## MnGeTe3 (R-3, rhombohedral)
rVV10 results
volume per atom: 28 A^3/atom

## La5SnTe4 (I4/m, tetragonal)
PBEsol results
volume per atom: 33 A^3/atom

## ZrTi5BSb2 (Amm2, orthorhombic)
PBEsol results
volume per atom: 17 A^3/atom

## NaCu4Se2S2 (P3m1, trigonal)
r2SCAN results
volume per atom: 18 A^3/atom

## Ge3Si3N8 (Cc, monoclinic)
HSE06 results
volume per atom: 11 A^3/atom

## UBi2 (P4/nmm)
PBEsol results
remark: not the ground state
volume per atom: 29 A^3/atom
experiment: volume = 29.33 Å³/atom (diffraction)

## Sc4IrAu2In (C2/m, monoclinic)
HSE06 results
volume per atom: 19 A^3/atom

## KNaTaNbO6 (Pmmm, orthorhombic)
HSE06 results
volume per atom: 12 A^3/atom

## BaSrNiPtPb6 (Amm2)
HSE06 results
volume per atom: 29 A^3/atom

## CdZn2SeTe2 (I-4m2)
Stillinger-Weber (force field) results
volume per atom: 28 A^3/atom

## Cs4ZnAs2 (R-3m)
r2SCAN results
volume per atom: 46 A^3/atom

## Ta4Mo3 (C2/m, monoclinic)
r2SCAN results
volume per atom: 17 A^3/atom

## Zr2RuPd (P4/mmm, tetragonal)
PBEsol results
volume per atom: 17 A^3/atom

## GeTaO3 (C2, monoclinic)
PBEsol results
volume per atom: 16 A^3/atom

## NaGeF2Br (P21/m, monoclinic)
r2SCAN results
volume per atom: 19 A^3/atom

## MoRh2Cu (I4/mmm, tetragonal)
HSE06 results
volume per atom: 13 A^3/atom

## tungsten triselenide (WSe3) (P21/m, monoclinic)
rVV10 results
volume per atom: 22 A^3/atom

## FeNi4Al3 (Cmmm)
PET-OMat-S (machine-learned potential) results
remark: not the ground state
volume per atom: 12 A^3/atom

## Pt3Cu2 (C2/m)
PBEsol results
volume per atom: 14 A^3/atom

## Y3GaS6 (Cmc21, orthorhombic)
MACE-MPA-0 (machine-learned potential) results
volume per atom: 23 A^3/atom

## Ta2Ti3WMo10 (Pmmm)
MACE-MPA-0 (machine-learned potential) results
volume per atom: 16 A^3/atom

## Ba6Mg6In4GaGe (P-62m, hexagonal)
PBEsol results
volume per atom: 31 A^3/atom

## L12 TmAl3
PET-OMat-S (machine-learned potential) results
volume per atom: 19 A^3/atom

## ceria (cerium dioxide) (Fm-3m, cubic)
PBEsol results
volume per atom: 13 A^3/atom
experiment: volume = 13.18 Å³/atom (298 K, diffraction)